DFT results

- cobalt copper nitride (Co$_{7}$CuN$_{2}$) (P4/mmm): LAK net magnetic moment μ 1.22 μ_B/atom
- Co-Cu-In compound Co$_{2}$CuIn$_{2}$ (I4/mmm), uniaxial strain ε = -1.2% along [100]: vdW-DF2 net magnetic moment μ 0.55 μ_B/atom
- Ni3Co2 (Cmmm), on the lattice of Rh3Co2: AM05 net magnetic moment μ 1.12 μ_B/atom
- barium ruthenium lead sulfide (Ba$_{2}$RuPbS$_{6}$) (P4/mmm): WC net magnetic moment μ 0.31 μ_B/atom
- Co-Cd compound CoCd$_{2}$ (Fddd): r2SCAN net magnetic moment μ 0.48 μ_B/atom
- CaNiO2 (P4/mmm), at 12 GPa: PBEsol net magnetic moment μ 0.10 μ_B/atom
- MnPt14Sn (P4/mmm): HSE06 net magnetic moment μ 0.49 μ_B/atom
- samarium manganese germanide (SmMnGe) (P4/nmm): PBEsol net magnetic moment μ 2.73 μ_B/atom
- SnV$_{2}$S$_{5}$Te (P3m1): rMS-RPBEl net magnetic moment μ 0.22 μ_B/atom
- C12H36Br2P4Tc (I-42m), at 3 GPa: rVV10 net magnetic moment μ 0.02 μ_B/atom
- Rh-Co-Ni-Al compound RhCo$_{3}$Ni$_{2}$Al$_{6}$ (I4/mmm): r2SCAN net magnetic moment μ 0.20 μ_B/atom
- lithium manganese tin selenide (Li$_{2}$MnSnSe$_{4}$) (I-4), +3% (110) biaxial strain: r2SCAN net magnetic moment μ 0.00 μ_B/atom
- Pu-Ga compound Pu$_{3}$Ga (P4mm): HSE12s net magnetic moment μ 0.00 μ_B/atom
- Pt-Fe compound PtFe (R-3m): LDA net magnetic moment μ 1.57 μ_B/atom [measured: PtFe (P4/mmm): saturation moment per atom = 1.7 μB (magnetization)]
- Gd$_{3}$SbO$_{7}$ (Cmcm): r2SCANh net magnetic moment μ 1.91 μ_B/atom
- Ir-Mn compound IrMn$_{7}$ (Fm-3m), +1% [001] uniaxial strain, lateral dimensions fixed: PBEsol (remark: doubtful) net magnetic moment μ 0.03 μ_B/atom